First-principles data

According to r2SCAN+U, SrFe2O4 (R-3m, No. 166) has a volume of 13 Å³/atom. Measurements on SrFe2O4 (P21/c) find a volume of 14.32 Å³/atom (diffraction).

At the r2SCAN+rVV10 level, KIn4Cl5 (Immm, No. 71) shows a magnetic moment of 0.0 μB/atom.

According to DFT (PBE), CaIr2Si2 (I4/mmm) has a volume of 17 Å³/atom.

At the DFT (r2SCAN) level, Co3Ni4Sn (Fmmm) shows a formation energy of 0.1 eV/atom.

At the DFT (r2SCAN) level, Hf2ZnSb2 (Immm, No. 71) shows a magnetic moment of 0.0 μB/atom.

At the DFT (r2SCAN) level, Mn2Cu3Ge3 (P63/mcm) shows a density of 7.08 g/cm³, a cohesive energy of 3.68 eV/atom and a states at Fermi level of 0.30 per eV per atom.

According to DFT (r2SCAN), CuAu7 (R3, No. 146) has a calculated band gap of 0.0 eV.

According to DFT (PBE), Li3Ni8B6 (C222, No. 21) has a density of 5.32 g/cm³, an energy above competing phases of 77 meV/atom, a cohesive energy of 4.99 eV/atom and a states at Fermi level of 0.51 per eV per atom.

According to hybrid DFT (HSE06), glaserite-type Tl2MoO4 has a calculated least direct gap of 4.25 eV.

According to DFT (PBE), K2LiVS4 (Fddd) has a magnetic moment of 0.0 μB/atom.

At the DFT (PBE) level, CsWF7 (R3m, No. 160) shows a formation energy of -2.8 eV/atom.

According to DFT (r2SCAN), CrB-type ZrCo (non-spin-polarized) has a volume of 16 Å³/atom. Experiment gives ZrCo (Pm-3m) a volume of 16.29 Å³/atom (diffraction).

At the r2SCAN+rVV10 level, Cs2KCdCl5 (Pmc2_1, No. 26) shows a magnetic moment of 0.0 μB/atom.

According to DFT (PBE), NaCrSi2O6 (C2/c, No. 15) has a largest atomic moment of 2.36 μB, a magnetisation of 0.00 T and a lead of parallel spins over the best other order of -2 meV per magnetic atom. When it is measured, the ordered moment is 2.3 μB (for Cr).

At the DFT (r2SCAN) level, Y2Fe9Al8 (R-3m, No. 166) shows a magnetic moment of 1.0 μB/atom.

At the DFT (r2SCAN) level, Hf2GeO2 (P-3m1, No. 164) shows a magnetic moment of 0.0 μB/atom.

At the DFT (PBE) level, kesterite-type Cu2ZnGeS4 shows a formation energy of -0.5 eV/atom.

At the DFT (r2SCAN) level, Ca2MnCuSi2 (Pccm, No. 49) shows a formation energy of -0.5 eV/atom.

At the DFT (r2SCAN) level, NbMn3B4 (Pm) shows a volume of 9 Å³/atom.

At the DFT (r2SCAN) level, CaCu5-type SrCu5 shows a formation energy of 0.0 eV/atom.

At the DFT (r2SCAN) level, VZn3(111) (Pm-3m, No. 221) shows a surface energy of 1.9 J/m2.

According to HSE06 with spin-orbit coupling, CaPbF4 (I41/amd) has an excess of the least direct gap over the band gap by HSE06 with spin-orbit coupling of 0.21 eV and a narrowing of HSE06's band gap by spin-orbit coupling of 0.42 eV.

At the DFT (r2SCAN) level, Y4BiO4Br (Cmme, No. 67) shows a volume of 19 Å³/atom.

At the DFT (r2SCAN) level, Ti3AuH3 (Pm-3n, No. 223) shows a volume of 10 Å³/atom.